First-principles data

Q: What does DFT-PBE give for β-PbO2 (P42/mnm)?
A: The enthalpy of formation is -0.78 eV atom⁻¹.
In experiments on it, the formation enthalpy is -277.4 kJ/mol, or -0.9584 eV/atom (plattnerite, 298.15 K).

Q: What does revPBE+D3 give for tetragonal CsAuI3 perovskite (I4/mmm)?
A: The unit-cell parameter a is 8.255 Å and the unit-cell parameter c is 12.051 Å.
Experimentally, it has a = 8.284, c = 12.092 Å (297 K, diffraction).

Task: estimate the DFT-r2SCAN result for monoclinic WO<sub>2</sub> (P2<sub>1</sub>/c, No. 14).
Answer: crystal cohesive energy 6.64 eV atom⁻¹
Experiment gives it a cohesive energy of 6.71 eV per atom (heats of formation).

Q: What does r²SCAN+rVV10 give for C15 TaV2 (Fd-3m)?
A: The rigidity modulus μ of the isotropic aggregate is 33.3 GPa, the Young's modulus (isotropic average) is 95.0 GPa, the isotropic Poisson's ratio is 0.426, the stiffness matrix element C11 is 274 GPa, the stiffness matrix element C12 is 182 GPa and the stiffness matrix element C13 is 182 GPa.
As measured, it has a shear modulus of 47.8 GPa (10 K, resonant ultrasound spectroscopy) and a Poisson's ratio of 0.375 (300 K, resonant ultrasound spectroscopy). As measured, TaV2 (alloy, Im-3m) has a Young's modulus of 143.8 GPa (295 K, resonant ultrasound spectroscopy).

Task: estimate the DFT-r2SCAN result for orthorhombic Cr<sub>3</sub>B<sub>4</sub> (Immm, No. 71).
Answer: volume 8.2 Å3/atom
In the lab, it shows a volume of 8.20 Å³/atom (diffraction).

Task: estimate the r²SCAN+D3 result for rhombohedral Ni<sub>3</sub>TeO<sub>6</sub> (R3, No. 146).
Answer: volume 10.2 Å3/atom
Measurements on it find a volume of 10.34 Å³/atom (diffraction).

Q: What does r²SCAN0 give for orthorhombic Li<sub>2</sub>GeO<sub>3</sub> (Cmc2<sub>1</sub>, No. 36)?
A: The rigidity modulus μ of the isotropic aggregate is 47.6 GPa, the Young's modulus (isotropic average) is 119 GPa, the isotropic Poisson's ratio is 0.249, the stiffness matrix element C11 is 142 GPa, the stiffness matrix element C12 is 48.1 GPa and the stiffness matrix element C13 is 50.8 GPa.

Q: What does PBE0 give for scheelite-type WPbO<sub>4</sub> (I4<sub>1</sub>/a, No. 88)?
A: The enthalpy of formation is -1.90 eV atom⁻¹.
In the lab, WPbO4 (I41/a) shows a formation enthalpy of -1121 kJ/mol (298 K, Kubaschewski's thermochemical tables).

Task: estimate the vdW-DF3-opt2 result for Tl2SnS3 (C2/m).
Answer: volume 27.2 Å3/atom
In experiments on it, the volume is 27.15 Å³/atom (diffraction).

Task: estimate the DFT-r2SCAN result for L12 FePd3 (Pm-3m).
Answer: volume 14.4 Å3/atom

Q: What does DFT-PBEsol give for B2 HfRu (Pm-3m)?
A: The volume is 16.5 Å3/atom.
When it is measured, the volume is 16.90 Å³/atom (diffraction).

Task: estimate the r²SCANh result for rock-salt RbBr (Fm-3m, No. 225) (lattice parameters and atomic positions from r2SCAN+rVV10).
Answer: calculated direct band gap 5.60 eV
Experimentally, RbBr (Fm-3m) has a band gap of 7.4 eV (rocksalt).